{"compound": "L10 AgAu", "space_group": "P4/mmm", "expt.": "Au0.5Ag0.5 (alloy, Fm-3m): plasma energy = 9.02 eV (film, Drude term of a Drude plus two-critical-point model)", "method": "r2SCAN", "plasma energy [eV]": 8.7, "root mean square Fermi speed [×10⁶ m/s]": 1.40, "states of both spins at Fermi level [per eV per atom]": 0.26, "electron phonon coupling lambda": 0.18, "transport electron phonon coupling": 0.18, "phonon energy below which half of the transport coupling lies [meV]": 9.7}
{"compound": "intermetallic HfNiAu", "space_group": "I4mm", "method": "PBEsol + SOC", "plasma energy [eV]": 4.3, "root mean square Fermi speed [×10⁶ m/s]": 0.54, "coupling weighted logarithmic mean phonon energy [meV]": 13, "coupling weighted root mean square phonon energy [meV]": 15, "lambda times mean square phonon energy [meV²]": 52, "phonon energy below which half of lambda lies [meV]": 15}
{"compound": "Pd5SnSi", "space_group": "P4/mmm", "method": "r2SCAN", "plasma energy [eV]": 3.5, "root mean square Fermi speed [×10⁶ m/s]": 0.72, "states of both spins at Fermi level [per eV per atom]": 0.15, "electron phonon coupling lambda": 0.13, "transport electron phonon coupling": 0.14, "phonon energy below which half of the transport coupling lies [meV]": 12}
{"compound": "iron cobalt germanide Fe6CoGe", "space_group": "P4/mmm", "method": "PBEsol", "plasma energy (carriers by spin, majority) [eV]": 3.6, "states at Fermi level (carriers by spin, majority) [per eV per atom]": 0.30, "electron phonon coupling lambda (carriers by spin, majority)": 0.16, "transport electron phonon coupling (carriers by spin, majority)": 0.16, "plasma energy (carriers by spin, minority) [eV]": 2.3, "states at Fermi level (carriers by spin, minority) [per eV per atom]": 0.69}
{"compound": "Zr2TaNbGe2", "space_group": "Immm", "method": "r2SCAN", "plasma energy (a) [eV]": 4.7, "plasma energy (b) [eV]": 4.7, "plasma energy (c) [eV]": 3.5}
{"compound": "AlB2-type TiB2", "space_group": "P6/mmm", "method": "r2SCAN", "plasma energy [eV]": 3.8, "root mean square Fermi speed [×10⁶ m/s]": 0.59, "states of both spins at Fermi level [per eV per atom]": 0.13, "electron phonon coupling lambda": 0.12, "transport electron phonon coupling": 0.13, "phonon energy below which half of the transport coupling lies [meV]": 42}
{"compound": "ordered TiGe0.25Si1.75", "space_group": "P-1", "method": "PBEsol", "plasma energy [eV]": 3.1, "root mean square Fermi speed [×10⁶ m/s]": 0.44, "coupling weighted logarithmic mean phonon energy [meV]": 31, "coupling weighted root mean square phonon energy [meV]": 35, "lambda times mean square phonon energy [meV²]": 240, "phonon energy below which half of lambda lies [meV]": 35}
{"compound": "hafnium tin carbide MAX phase", "method": "r2SCAN", "plasma energy [eV]": 5.3, "root mean square Fermi speed [×10⁶ m/s]": 0.69, "states of both spins at Fermi level [per eV per atom]": 0.39, "electron phonon coupling lambda": 0.41, "transport electron phonon coupling": 0.42, "phonon energy below which half of the transport coupling lies [meV]": 16}